DFT results

compound  symmetry  observed  method  remark  highest zone-center phonon frequency [cm⁻¹]
zinc-blende Si0.5Ge0.5  F-43m, #216  Si0.5Ge0.5 (diamond-type random alloy, Fd-3m): highest zone-centre phonon = 490 cm⁻¹ (film, 300 K, Raman scattering)  GGA-PBEsol  without LO-TO splitting  405